We ran r2SCAN on rhombohedral LiLa₂NbO₆ (No. 146) (remark: doubtful) and found that its harmonic average of the effective mass of holes over crystal directions is 1.527 mₑ.
We ran rev-vdW-DF2 on Cu4Sb4Se3STe4 (Pm) (remark: doubtful: the gap is so narrow that the bands may be inverted) and found that its harmonic average of the effective mass of holes over crystal directions is 0.472 mₑ.
When orthorhombic ZnSiO₃ (No. 38) is calculated with PBEsol (remark: doubtful), the harmonic average of the effective mass of holes over crystal directions is 1.817 mₑ.
We ran MACE-MPA-0 (machine-learned potential) on tetragonal Nb₂Ni₂In (No. 127) (remark: without LO-TO splitting) and found that its highest Γ-point phonon frequency is 266 cm-1.
When SrCd2P2 (P-3m1) is calculated with HSE06@PBE, the calculated band-gap energy is 1.55 eV. As measured, it has a band gap of 1.29 eV (a direct gap, at 298 K, by photoluminescence, on a powder).
We ran r2SCAN on B2 RuAl (Pm-3m) (-0.8% biaxial strain in the (110) plane) and found that its ρ is 8.101 g/cm^3, its mean distance to the closest neighbouring atom is 2.562 Å, its shortest Ru–neighbor distance in the first coordination shell is 2.562 Å, its longest Ru–neighbour distance in the first coordination sphere is 2.586 Å and its strain component in the direction normal to (110) is 0.562 %. When unstrained RuAl (CsCl type (B2), Pm-3m) is measured, the density is 7.87 g/cm³ (theoretical density).
We ran r2SCAN on rhombohedral PbCd₃S₃Te (No. 160) and found that its harmonic average of the effective mass of holes over crystal directions is 0.571 mₑ.
We ran PET-OMat-S (machine-learned potential) on trigonal Co₂In₃ (No. 164) and found that its lowest zone-center optical phonon frequency (negative if imaginary) is 107.1 cm-1.
When tetragonal MnNi₂Al₃ (No. 123) is calculated with HSE06 (remark: doubtful: the cell isn't fully relaxed), the E_f is -0.53 eV atom⁻¹.
We ran optB86b-vdW on triclinic C₂H₆N₁₀S₂ (No. 2) and found that its harmonic average of the effective mass of holes over crystal directions is 1.584 mₑ.
We ran HSE06 on Zn3N2 (Fmmm) (-2.4% uniaxial strain along [001]) (remark: doubtful) and found that its calculated smallest valence-to-conduction band gap at the same k-point is 0.897 eV. In experiments on Zn3N2 (Ia-3), the optical gap is 1.52 eV (film, direct transition assumed, optical absorption).
We ran r2SCAN on orthorhombic CdSr₂RhO₅ (No. 71) (ε_biax = -0.75% in the (001) plane) and found that its longest Cd–neighbour distance in the first coordination sphere is 2.939 Å and its strain component in the direction normal to (001) is 0.405 %.
We ran HSE06 on orthorhombic ZrV₂S (No. 63) (in the ZrTi₂S lattice) and found that its N(E) within ~0.2 eV of E_F is 0.404 states/eV per atom, its shear modulus (VRH average) is 81.67 GPa, its isotropic Young's modulus in the Voigt–Reuss–Hill (VRH) scheme is 196.2 GPa, its ν (Hill average) is 0.202, its polycrystalline longitudinal elastic wave velocity v_l is 6.143 km s⁻¹ and its speed of sound (shear waves, polycrystal) is 3.756 km s⁻¹.
When monoclinic CaSn₂O₅ (No. 15) is calculated with mBJ, the harmonic average of the effective mass of holes over crystal directions is 2.586 mₑ.
When monoclinic Fe₃Pt₂Ni (No. 12) is calculated with PBEsol, the E_f is -0.09 eV atom⁻¹.
We ran B3PW91 on hexagonal CHBr₃ (No. 173) (under 8 GPa pressure) and found that its calculated band-gap energy is 4.76 eV.